Calculated properties

| Compound | Space group | Case | Functional | Remark | Result | experiment |
|---|---|---|---|---|---|---|
| MgHf2Ir | Fm-3m | - | GGA-PBEsol | - | θD from the mean sound velocity 190.2 K | - |
| Rb2LaBiTe3S | Pm | - | CAM-B3LYP | - | maximum zone-centre phonon frequency ω_max of the modelled cell 220.3 cm^-1; mixing energy relative to Rb2LaBiTe4 and Rb2LaBiS4 in the P2/m structure -2.123 meV atom⁻¹ | - |
| Cu2VTe4 | P-42m | - | r²SCAN | doubtful: it includes the strain energy of another functional's geometry | E_f -0.2 eV per atom | - |
| Cd3Ga3Bi3SeS2 | Cm | - | HSE | - | cell volume per atom 29 Å3/atom | - |
| B19 TiAu | - | (100) in-plane biaxial strain of -1% | HSE | - | electronic density of states near the Fermi level (within about 0.2 eV) 0.503 states/eV per atom; spin polarisation of the electronic states near the Fermi level -16.33 %; maximum local spin moment 1.109 μ_B; strain energy Es 3.116 meV atom⁻¹; mean in-plane stress σ∥ (positive = tensile) -3.103 GPa | TiAu (Pmma): ordered moment 0.15 μB (for Ti, at 2 K, by neutron diffraction, on a polycrystal) |
| MoIrNiZn | I-4m2 | in the TaIrNiZn lattice | GGA-PBEsol | doubtful | c-axis Drude plasma frequency 2.801 eV; c-axis resistivity scaling figure of merit (ρ0λ) 15.37 10⁻¹⁶ Ω m² | - |
| Ti2Ta3WC3 | P3m1 | - | GGA-PBEsol | without LO-TO splitting | top zone-centre optical mode 671 cm^-1 | - |
| pyrochlore Lu2V2O7 | Fd-3m | +1.2% uniaxial strain along [110] | r²SCAN | - | electronic density of states near the Fermi level (within about 0.4 eV) 0.217 states/eV per atom; spin polarisation of the electronic states near the Fermi level 99.97 %; maximum local spin moment 0.889 μ_B; strain energy Es 1.137 meV atom⁻¹; stress along the uniaxial loading direction (positive for tension) 2.725 GPa | unstrained Lu2V2O7 (Fd-3m): ordered moment 0.95 μB (powder, for V, 5 K, SQUID saturation moment per V) |
| CdSiGeO5 | C2/c | - | r²SCAN | - | directionally averaged hole effective mass (harmonic mean) 2.522 m_0 | - |
| BN | P-6m2 | - | HSE06+BSE | - | ground-state direct-exciton binding energy 0.683 eV; energy of the lowest optically active exciton 5.133 eV; BSE refractive index at 589 nm 2.177 | BN (cubic, F-43m): refractive index 2.12; BN (hexagonal, P63/mmc): exciton binding energy 130 meV |
| CoB | Pnma | (010) in-plane biaxial strain of +1.5% | r2SCAN+rVV10 | - | theoretical Eg 0.0 eV | unstrained CoB (Pnma): band gap 0 eV (a metal, no gap) |
| Ag2ZnSiSSe3 | Cm | (100) in-plane biaxial strain of -2.4% | PET-OMAD-S (machine-learned potential) | without LO-TO splitting | top zone-centre optical mode 475 cm^-1 | - |
| SnSi2 | C2/m | - | PET-OMAD-S (machine-learned potential) | without LO-TO splitting | top zone-centre optical mode 482 cm^-1 | - |
| Cd3SnSe4 | I-42m | -1% uniaxial strain along [100] | r2SCAN+D3(BJ) | - | cell volume per atom 31 Å3/atom | - |
| CaRh2TlSi | I4mm | at 5 gigapascals | rMS-RPBEl | - | electronic density of states near the Fermi level (within about 0.2 eV) 0.391 states/eV per atom | - |
| Ti2Se3 | R-3c | - | HSE | doubtful | theoretical Eg 0.9 eV | - |
| V8Ni3Pd | C2/m | - | r²SCAN | - | mass per unit volume 7.613 g/cc; mean distance to the closest neighbouring atom 2.510 Å; lattice parameter along the a axis 7.795 Å; cell parameter along the b axis 6.512 Å; c lattice constant 6.243 Å; lattice angle β of the conventional cell 108.2 ° | - |
| ordered MgSe0.5Te0.5 | P4/mmm | applied [100]–[001] shear of +1.12% | HSE | - | theoretical Eg 1.4 eV | - |
| K2CaCl4 | C2/m | - | GGA-PBEsol | - | G_VRH 9.59 GPa; Hill Young's modulus EH 24.15 GPa; ν (Hill average) 0.260; vL (polycrystal) 3.677 km/s; polycrystalline shear wave velocity 2.095 km/s | - |
| BaAuSn | P6_3/mmc | - | GGA-PBEsol | - | electronic density of states near the Fermi level (within about 0.2 eV) 1.040 states/eV per atom; G_VRH 16.61 GPa; Hill Young's modulus EH 44.60 GPa; elastic modulus C11 90.89 GPa; elastic modulus C12 60.30 GPa; elastic modulus C13 29.92 GPa | - |
| Zn2SiO4-III | Pnma | applied [001]–[010] shear of +1.5% | rigid-ion Morse (force field) | - | lowest q = 0 optical phonon frequency ν_opt (minus sign if imaginary) 70.12 cm^-1 | - |
| Na3AuSe2 | R-3c | - | DD-r2SCANH | - | theoretical Eg 3.7 eV | - |
| rhombohedral Al4C3 | R-3m | (10-10) in-plane biaxial strain of +2% | GGA-PBEsol | - | cell volume per atom 12 Å3/atom | unstrained Al4C3 (R-3m): volume 11.42 Å³/atom (diffraction) |
| BeS | P-3m1 | - | PBEsol+D3(BJ) | - | theoretical lowest direct band-gap energy E_dir 4.634 eV | - |
| TlNO3 | R3m | - | vdW-DF-cx | doubtful: it relaxed to a cell whose proportions differ from the given one's by over 8% | directionally averaged hole effective mass (harmonic mean) 3.637 m_0 | - |
| PbSi4C5 | I-4 | - | PET-OMAD-S+D3(BJ) (machine-learned potential) | - | cell volume per atom 11 Å3/atom | - |
| W2PtNi | Pmm2 | - | GGA-PBEsol | - | lowest q = 0 optical phonon frequency ν_opt (minus sign if imaginary) 83.97 cm^-1; EPC constant λ 0.322; mean free path le of conduction electrons at room temperature 6.103 nm | - |
| InGa3NAs3 | Pm | - | DFT-LDA | - | electronic density of states near the Fermi level (within about 0.2 eV) 0.061 states/eV per atom | - |
| Sr2OI2 | Ibam | (100)-plane biaxial strain: +2%, cell clamped out of plane | r²SCAN | without LO-TO splitting | top zone-centre optical mode 435 cm^-1 | - |
| ScTiMn4 | F-43m | (111) in-plane biaxial strain of -2% | GGA-PBEsol | - | electronic density of states near the Fermi level (within about 0.2 eV) 1.207 states/eV per atom; spin polarisation of the electronic states near the Fermi level 27.67 %; maximum local spin moment 0.857 μ_B; strain energy Es 7.872 meV atom⁻¹; mean in-plane stress σ∥ (positive = tensile) -5.487 GPa | - |
| Sc2Se3 | R-3c | - | DFT-LDA | - | cell volume per atom 23 Å3/atom | - |
| WTiS2Se2 | P-6m2 | in the WNbS2Se2 lattice | optB88-vdW | - | theoretical Eg 0.0 eV | - |